First-principles data

r²SCAN gives tetragonal Sr$_{3}$Co$_{2}$O$_{5}$F$_{2}$ in I4/mmm a largest local spin magnetic moment μ$_{spin}$ of 2.790 Bohr magnetons.
GGA-PBE predicts that monoclinic magnesium metasilicate in Cm has a CBM effective mass of 0.43 m_0.
PBE0@PBE gives InGa5P3As3 in P3m1 (at 4.5 GPa) a theoretical smallest valence-to-conduction band gap at the same k-point of 2.268 eV.
GGA-PBEsol gives Pd3Fe in C2/m (on the lattice of Ni3Fe) a density of states within about 0.2 eV of the Fermi energy of 1.027 states/eV per atom, a mean Fermi speed of 3.567 10⁵ m/s, a spin polarization near the Fermi level of -1.72 % and a largest local spin magnetic moment μ$_{spin}$ of 2.454 Bohr magnetons. When unstrained Pd3Fe (Pm-3m) is measured, the ordered moment is 3 μB (for Fe, atomically ordered, neutron diffraction).
PET-OMat-S (machine-learned potential) gives RuCuAl2 in P4/mmm (-2% biaxial strain in the (100) plane) a volume per atom of 13.1 Å^3/atom.
GGA-PBEsol predicts that Fe2O3 in R-3c (+2% uniaxial strain along [11-20]) has a theoretical E$_{g}$ of 0.00 eV. When unstrained Fe2O3 (hematite, R-3c) is measured, the band gap is 2.2 eV.
PET-OMAD-S (machine-learned potential) gives beta-tungsten diphosphide a formation enthalpy of -0.46 eV atom⁻¹.
DFT-LDA predicts that GeWO5 in Pmma (+0.5% uniaxial strain along [100]) has a volume per atom of 10.7 Å^3/atom.
PBE+D3(BJ) predicts that monoclinic Zn$_{2}$SO$_{4}$ in P2/c (+0.75% biaxial strain in the (001) plane) has a CBM effective mass of 0.39 m_0.
r²SCAN predicts that rhombohedral PtBiSb in R3 (-1.5% biaxial strain in the (0001) plane) has a volume per atom of 24.0 Å^3/atom.
MACE-MPA-0 (machine-learned potential) predicts that R8 germanium in R$\bar{3}$ has an energy with respect to the hexagonal diamond structure of 135.9 meV atom⁻¹.
GW (G0W0@PBE) predicts that wurtzite magnesium selenide has a theoretical E$_{g}$ of 4.06 eV. Experiment gives MgSe (zinc blende, F-43m) a band gap of 4.05 eV (300 K).
MS2 predicts that Ce2YO3 in P-3m1 has a theoretical E$_{g}$ of 0.00 eV.
GGA-PBEsol gives Co2AgPd in P2/m (+1% uniaxial strain along [001], other dimensions held) a density of states within about 0.2 eV of the Fermi energy of 1.213 states/eV per atom, a mean Fermi speed of 2.731 10⁵ m/s, a spin polarization near the Fermi level of -74.85 %, a largest local spin magnetic moment μ$_{spin}$ of 1.818 Bohr magnetons, a strain-induced change in total energy of 1.182 meV atom⁻¹ and a σ$_{uniaxial}$ (tensile > 0) of 2.961 GPa.
GGA-PBEsol gives orthorhombic LuRhCo in Imma (-3% biaxial strain in the (001) plane) a cell parameter a of 4.727 Å, a unit-cell edge length b of 5.102 Å, a c-axis length of 7.415 Å, a ρ of 12.51 g cm⁻³, an average nearest-neighbour interatomic distance of 2.579 Å and a shortest Rh–neighbor distance in the first coordination shell of 2.542 Å.
CHGNet 0.3.0 (machine-learned potential) gives a freestanding sheet of SnGeSe$_{2}$ a wavenumber of the lowest-lying optical phonon at the Brillouin zone centre (negative if imaginary) of 22.93 cm^-1.
GLLB-SC gives Sr2Br3I in P-6m2 (+1.5% biaxial strain in the (10-10) plane) a CBM effective mass of 0.44 m_0.
GGA-PBE gives trigonal GaAlNSb in P3m1 (on the lattice of InAlNSb) an average nearest-neighbour interatomic distance of 2.190 Å and an average distance from the Ga site to its 3 nearest neighbors of 2.326 Å.
GGA-PBEsol predicts that MnP-type iron arsenide has a volume per atom of 12.9 Å^3/atom. Experiment gives it a volume of 13.81 Å³/atom (diffraction).
PET-MAD-S 1.6 (machine-learned potential) gives trigonal Ta$_{5}$VC$_{6}$ in P$\bar{3}$m1 a formation enthalpy of -0.70 eV atom⁻¹.
GGA-PBE predicts that rhombohedral MnSnSe$_{3}$ in R3 (+2% uniaxial strain along [0001]) has a volume per atom of 25.1 Å^3/atom.
GGA-PBE predicts that rhombohedral La$_{2}$PbHfO$_{6}$ in R$\bar{3}$ (+1.5% biaxial strain in the (0001) plane) has a volume per atom of 16.9 Å^3/atom.
Stillinger-Weber (force field) predicts that Zn5Se4Te in I-4m2 (+2% biaxial strain in the (100) plane) has a strain-induced change in total energy of 7.450 meV atom⁻¹ and an average in-plane stress (tensile positive) of 2.434 GPa.
HSE predicts that monoclinic chromium(II) iodide in P2$_{1}$ (-3% uniaxial strain along [100]) has a magnetic moment per atom of 0.00 Bohr magnetons per atom.
GGA-PBEsol predicts that tetragonal ordered Ba0.5Sr0.5HfO3 in I-42m has a formation enthalpy of -3.47 eV atom⁻¹.
DFT-LDA predicts that Ag2PdBr4 in P4/mmm (on the lattice of K2PdBr4) has a theoretical E$_{g}$ of 0.64 eV.
GGA-PBEsol predicts that monoclinic In$_{2}$Ga$_{5}$As$_{2}$Sb$_{5}$ in Cm (+0.5% biaxial strain in the (100) plane) has a strain-induced change in total energy of 0.389 meV atom⁻¹ and an average in-plane stress (tensile positive) of 0.505 GPa.
PBE+D3(BJ) predicts that trigonal tellurium has a cell parameter a of 4.298 Å, a c-axis length of 5.955 Å, a ρ of 6.673 g cm⁻³ and an average nearest-neighbour interatomic distance of 2.907 Å. Experiment gives it a = 4.46, c = 5.95 Å (trigonal) and a density of 6.24 g/cm³ (hexagonal (trigonal symmetry), 298 K).
GGA-PBE predicts that orthorhombic ScTaB$_{4}$ in Pmmm has a ρ of 7.905 g cm⁻³, an average nearest-neighbour interatomic distance of 2.013 Å, a cell parameter a of 3.096 Å, a unit-cell edge length b of 3.394 Å, a c-axis length of 5.380 Å and an average distance from the Ta site to its 12 nearest neighbors of 2.464 Å.
r²SCAN predicts that a sheet of BiSbSe3 (-1.2% biaxial strain in its plane) (remark: doubtful) has an ionisation energy of 5.85 eV.
rev-vdW-DF2 predicts that Mo4Se3Te5 in P3m1 has a cell parameter a of 3.448 Å, a c-axis length of 27.37 Å, a ρ of 7.420 g cm⁻³ and an average nearest-neighbour interatomic distance of 2.642 Å.
PET-OMat-S (machine-learned potential) gives tetragonal Fe$_{2}$CoPd$_{5}$ in P4/mmm a G$_{VRH}$ of 70.06 GPa, a VRH-averaged elastic modulus E of 181.2 GPa, an elastic constant C$_{11}$ of 263.0 GPa, an elastic constant C$_{12}$ of 56.69 GPa, an elastic constant C$_{13}$ of 117.5 GPa and an elastic constant C$_{33}$ of 203.0 GPa.